| Formula | Space group | measured | Theory | G$_{iso}$ [GPa] | Isotropic Young's modulus [GPa] | Orientation-averaged Poisson's ratio | Elastic stiffness coefficient c$_{11}$ [GPa] | Elastic stiffness coefficient c$_{12}$ [GPa] | Elastic stiffness coefficient c$_{13}$ [GPa] |
|---|---|---|---|---|---|---|---|---|---|
| AlB2-type TaB2 | P6/mmm | shear modulus = 228 GPa (powder), Young's modulus = 550 GPa | r2SCAN+rVV10 | 209 | 516 | 0.232 | 631 | 148 | 220 |
| zincblende CdTe | #216 | shear modulus = 14.2 GPa, Young's modulus = 38.4 GPa, Poisson's ratio = 0.4, C11 = 53.5 GPa (cubic), C12 = 36.5 GPa (zinc blende) | optB86b-vdW | 12.7 | 34.3 | 0.353 | 48.9 | 34.0 | 34.0 |
| alpha-SnSe | #62 | shear modulus = 9.7 GPa (ultrasonic pulse echo), Young's modulus = 39 GPa (α), Poisson's ratio = 0.37 (ultrasonic pulse echo) | vdW-DF2 | 8.66 | 22.3 | 0.289 | 27.3 | 6.0 | 8.4 |
| 1T-TiSe2 | P-3m1 | C11 = 120 GPa, C12 = 42 GPa | rev-vdW-DF2 | 26.3 | 64.4 | 0.223 | 113 | 25.2 | 16.5 |
| Tl$_{3}$AsSe$_{3}$ | #160 | C11 = 33.9 GPa (acoustic velocity) | OFR2 | 5.79 | 16.0 | 0.383 | 29.6 | 18.0 | 20.1 |
| Y-124 (Ba$_{2}$YCu$_{4}$O$_{8}$) | - | - | vdW-DF3-opt2 | 45.7 | 121 | 0.328 | 259 | 80.6 | 111 |
| La$_{2}$Zr$_{2}$O$_{7}$ | #227 | shear modulus = 94.2 GPa (pyrochlore, ceramic, 298 K, fully dense value, ultrasonic pulse-echo), Young's modulus = 204.6 GPa (polycrystal, 98.75% dense, ultrasonic reflection), Poisson's ratio = 0.268 (pyrochlore, 298 K, ultrasonic pulse-echo) | DFT-LDA | 92.1 | 236 | 0.282 | 293 | 124 | 124 |
| hcp Ru | P63/mmc | shear modulus = 170 GPa (hcp, 298 K, annealed), Young's modulus = 411.88 GPa, Poisson's ratio = 0.25 (hcp), C11 = 576.3 GPa, C12 = 188 GPa (hexagonal, single crystal, 298 K), C13 = 168.2 GPa (hcp, single crystal, 298 K) | AM05 | 221 | 548 | 0.241 | 639 | 207 | 191 |